Simulation summary

HSE06+D3 predicts that scheelite-type barium molybdate (I41/a) has a bulk modulus K of 66 GPa. In experiments on BaMoO4 (I41/a), the bulk modulus is 56 GPa (scheelite, high-pressure synchrotron powder X-ray diffraction). r2SCANh gives PtAs2 (Pa-3) a bulk modulus K of 160 GPa. Experiment gives PtAs2 (Pa-3) a bulk modulus of 220 GPa (high-pressure equation of state). HSEsol gives lutetium nickel borocarbide (LuNi2B2C) (I4/mmm) a bulk modulus K of 212 GPa. r2SCAN+rVV10 gives Ni3Sn4 (C2/m) a bulk modulus K of 118 GPa. PBE0 gives rock-salt LiBr (Fm-3m) a bulk modulus K of 27 GPa. When it is measured, the bulk modulus is 23.52 GPa (298 K, isothermal). r2SCAN, under hydrostatic pressure gives orthorhombic gadolinium orthoferrite a bulk modulus K of 191 GPa. As measured, it has a bulk modulus of 182.9 GPa (orthorhombic perovskite, single crystal, high-pressure single-crystal X-ray diffraction). PET-OMat, Reuss's bound at 300 K, on a structure that the potential relaxed and DFT didn't predicts that yttrium nickel borocarbide (YNi2B2C) (I4/mmm) has a bulk modulus K of 160 GPa. Experiment gives it a bulk modulus of 201.6 GPa (single crystal, 77 K, from ultrasonic single-crystal elastic constants). MS2 predicts that Ti2GeC MAX phase (P63/mmc) has a bulk modulus K of 170 GPa. Experiment gives Ti2GeC (P63/mmc) a bulk modulus of 211 GPa (298 K, compression).